* Mg7Se5Te2 (R3m), [11-20] axis strained by +2%, remaining dimensions unchanged: GGA-PBEsol electron effective mass m* 0.18 m_e
* Sn2ZrS6 (P-31m), P-31m atomic arrangement with 67% mixed pairs: r2SCAN+D3(BJ) computed bandgap energy 0.9 eV
* SnCu6 (R-3m): MACE-MPA-0 (machine-learned potential) elastic stiffness c11 194.1 GPa, elastic stiffness c12 92.25 GPa, elastic stiffness c13 74.21 GPa, elastic stiffness c33 193.5 GPa, elastic stiffness c44 22.40 GPa
* MnBa2P2O8 (C2/m), -1.6% (001) biaxial strain: HSE electron effective mass m* 0.87 m_e
* Xe (Fm-3m), at 8 GPa: GAM directional harmonic mean hole mass ⟨1/mh*⟩⁻¹ 0.700 m_e
* Fe2Co2Si (R-3m): GGA-PBEsol ΔEf -0.3 eV/atom
* LaCmBr3Cl3 (P-6), uniaxially strained by +3% along [11-20]: r2SCAN50 net magnetization 0.9 μB per atom
* C2H12Tl2N2 (P21/c): r2SCAN+D4+SOC (remark: doubtful) electron effective mass m* 1.03 m_e
* PNO (Cc): HSE θD from the mean sound velocity 656.7 K
* In3Os (P42/mnm): GGA-PBEsol (remark: without LO-TO splitting) highest optical phonon frequency at Γ 234 cm⁻¹
* scheelite-type VLuO4, uniaxially strained by +3% along [110]: HSE strong-absorption onset (α = 10 μm⁻¹) 4.527 eV, reflectivity R(λ = 589 nm) 15.23 %, refractive index at 589 nm 2.280, optical extinction coefficient at a wavelength of 589 nm 0.000, refractive index at 193 nm 2.264, optical extinction coefficient at a wavelength of 193 nm 1.050
* Sn4AuPd5 (Immm): MACE-MPA-0 (machine-learned potential) incompressibility 98 GPa
* VZr2HfTe8 (C2/m): r2SCAN+rVV10 ΔEf -0.9 eV/atom
* Sb2OS2 (C2/m): GW (G0W0@PBEsol) computed bandgap energy 1.8 eV
* elpasolite-type AgKCs2F6: MS-B86bl ΔEf -2.0 eV/atom
* PtEuGe3 (I4mm): GGA-PBEsol (remark: doubtful: the average over energy may be far from the value at the Fermi level itself, and can even change the other way) electronic DOS in a window of about ±0.2 eV centered on the Fermi energy 0.787 states/eV per atom, spin polarization ratio near the Fermi energy 59.05 %
* VZr3C3N (R3m): SG4 electronic DOS in a window of about ±0.2 eV centered on the Fermi energy 0.249 states/eV per atom
* MoTe2 (P-6m2), at 2 GPa: HSE computed smallest direct gap 1.473 eV, directional harmonic mean hole mass ⟨1/mh*⟩⁻¹ 1.603 m_e, median photon energy of the optical transitions 3.723 eV; vs measured: MoTe2 (P63/mmc) at ambient pressure: smallest direct gap 1.06 eV (spectroscopic ellipsometry)
* Pd8CuAg (P4/m): EAM (force field) wavenumber of the lowest-lying optical phonon at the Brillouin zone centre (negative if imaginary) 98.41 cm⁻¹
* C4H12CuN2O4 (P21/c): PBEsol+U+SOC net magnetization 0.0 μB per atom
* NbSBr2 (C2): HSE06+D3 computed bandgap energy 1.7 eV
* BaMn2Ge2 (I4/mmm), +2% biaxial strain in the (001) plane: r²SCAN computed bandgap energy 0.0 eV
* Na2HfF6 (Immm): GGA-PBEsol atomic volume 12 Å^3/atom
* TiW3Zr2C6 (P4mm), fixed Ta2W3TiC6 cell: BLYP electronic DOS in a window of about ±0.4 eV centered on the Fermi energy 0.367 states/eV per atom
* GaRu8 (I4/mmm), fixed Cu8Ga cell: HSEsol computed bandgap energy 0.0 eV
* KNaSr2Cl6 (R3), +0.75% uniaxial strain along [11-20]: HSEsol computed bandgap energy 6.5 eV
* D019 SnTi3 (P63/mmc): r²SCAN electronic DOS in a window of about ±0.2 eV centered on the Fermi energy 1.028 states/eV per atom
* GaNb8 (I4/mmm): GGA-PBEsol ΔEf -0.1 eV/atom
* cubic CaSiO3 perovskite (Pm-3m), -2.25% (001) biaxial strain: rigid-ion Morse (force field) atomic volume 10 Å^3/atom; vs measured: unstrained CaSiO3 (P-1): volume 12.56 Å³/atom (diffraction)
* CrRh2Ni9 (P4/mmm): r²SCAN density 9.533 g/cm^3, nearest-neighbor distance averaged over all atoms 2.520 angstrom, cell parameter a 3.571 angstrom, length of lattice vector c 10.73 angstrom, mean distance between the rhodium site and the 12 closest atoms 2.531 angstrom
* CaMgCo4 (F-43m), +1.5% uniaxial strain along [001]: GGA-PBEsol electronic DOS in a window of about ±0.2 eV centered on the Fermi energy 1.216 states/eV per atom, spin polarization ratio near the Fermi energy -73.79 %, maximum atom-resolved spin moment 1.484 Bohr magnetons, MAE per atom (> 0 for easy axis) 0.024 meV atom⁻¹, magneto-crystalline anisotropy energy (MAE) per volume (positive values favour an easy axis) 0.280 MJ/m³, atomic orbital magnetic moment (most magnetic element) 0.096 Bohr magnetons
* SrZnYTaO6 (F-43m): r²SCAN (remark: doubtful: two programs disagree under PBEsol) electron effective mass m* 0.77 m_e